First-principles data

According to Stillinger-Weber (force field), Cd2HgS2Se (space group P3m1) (+0.8% biaxial strain in the (0001) plane) has an average volume per atom of 26 Å3/atom.
At the revTPSS level, the indium aluminum oxide InAlO₃ (space group Pm3̄m, cubic) shows an average volume per atom of 10 Å3/atom.
At the PBEsol level, the hafnium cobalt nickel silicide Hf₂CoNi₂Si₄ (space group Imm2, orthorhombic) shows an average volume per atom of 15 Å3/atom.
At the PBE+U level, CoPbGe₂O₇ (space group Cmcm, orthorhombic) shows an average volume per atom of 15 Å3/atom.
According to PBE, Pt2Si (space group I4/mmm) (+0.8% biaxial strain in the (110) plane) has an average volume per atom of 16 Å3/atom. When unstrained Pt2Si (I4/mmm) is measured, the volume is 15.49 Å³/atom (diffraction).
At the PBE+D3(BJ) level, W3PtS8 (space group P-6m2) shows an average volume per atom of 18 Å3/atom.
According to optB88-vdW, ordered Mg₀.₅Zn₀.₅S₀.₇₅Se₀.₂₅ (space group Amm2, orthorhombic) (biaxial ε_∥ = +1%, (100) plane) has an average volume per atom of 23 Å3/atom.
At the PBE level, the gold gallium aluminum antimonide AuGaAl₂Sb₄ (space group Cm, monoclinic) shows an average volume per atom of 30 Å3/atom.
At the PET-OMAD-S (machine-learned potential) level, beta-tin Si (uniaxially strained by +1.2% along [110]) shows an average volume per atom of 15 Å3/atom. As measured, unstrained Si (Fd-3m) has a volume of 20.02 Å³/atom (298 K, diffraction).
At the MACE-MPA-0 (machine-learned potential) level, FeCoNi (space group Imm2) (+1% uniaxial strain along [100]) shows an average volume per atom of 11 Å3/atom.
At the GFN1-xTB (tight binding) level, the tungsten sulfide WS₃ (space group Pm3̄m, cubic) shows an average volume per atom of 25 Å3/atom.
According to LDA, TlGaSSe (space group P6̄m2, hexagonal) has an average volume per atom of 25 Å3/atom.